Calculated properties

ordered In$_{0.5}$Ga$_{0.5}$Se in P$\bar{6}$m2 by optB88-vdW => volume per atom 28.3 Å³/atom
Al4PAs3 in Pmm2 by PBE+D3(BJ) => volume per atom 22.1 Å³/atom
GeSi$_{3}$C$_{3}$Sn in Cm by PET-OMat-S (machine-learned potential) => volume per atom 14.0 Å³/atom
Li$_{2}$HfF$_{6}$ in P$\bar{3}$1m by DFT (r2SCAN) => volume per atom 10.7 Å³/atom [measured: volume 11.06 Å³/atom (293 K, diffraction)]
Be$_{2}$Zn$_{3}$SeTe$_{4}$ in Imm2 by DFT (LDA) => volume per atom 23.8 Å³/atom
cubic AlP by DFT (r2SCAN) => volume per atom 20.5 Å³/atom
B2 NiMn in Pm$\bar{3}$m by DFT (r2SCAN) => volume per atom 12.4 Å³/atom [measured: volume 13.23 Å³/atom (diffraction)]
CrWHfN$_{3}$ in P3m1 by PET-OMat-S (machine-learned potential) (remark: not the ground state) => volume per atom 10.2 Å³/atom
ReRu$_{9}$ in P$\bar{6}$m2, biaxially strained by +1% in the (0001) plane by DFT (LDA) => volume per atom 13.3 Å³/atom
YInF6 in P4/mmm, -0.75% biaxial strain in the (110) plane by DFT (r2SCAN) => volume per atom 19.0 Å³/atom
Cr$_{3}$Ir in Pm$\bar{3}$n, ε_[110] = -0.8%, uniaxial by PET-OMAD-S (machine-learned potential) => volume per atom 12.1 Å³/atom [measured: unstrained Cr3Ir (Pm-3n): volume 12.85 Å³/atom (diffraction)]
Sr$_{2}$VTaO$_{6}$ in P4/mmm by DFT-PBE => volume per atom 12.8 Å³/atom
fluorite TiO$_{2}$ by DFT-PBEsol => volume per atom 9.1 Å³/atom [measured: TiO2 (P42/mnm): volume 10.38 Å³/atom (diffraction)]
TiSiO$_{4}$ in F$\bar{4}$3m by optB88-vdW => volume per atom 21.0 Å³/atom
SnGeSi$_{4}$ in Imm2, biaxially strained by +0.5% in the (001) plane by PET-MAD-S 1.6 (machine-learned potential) => volume per atom 22.9 Å³/atom
Cs$_{2}$AgSbCl$_{6}$ in I4/mmm by PET-MAD-S 1.6+D3(BJ) (machine-learned potential) => volume per atom 30.1 Å³/atom [measured: Cs2AgSbCl6 (Fm-3m): volume 30.32 Å³/atom (213 K, diffraction)]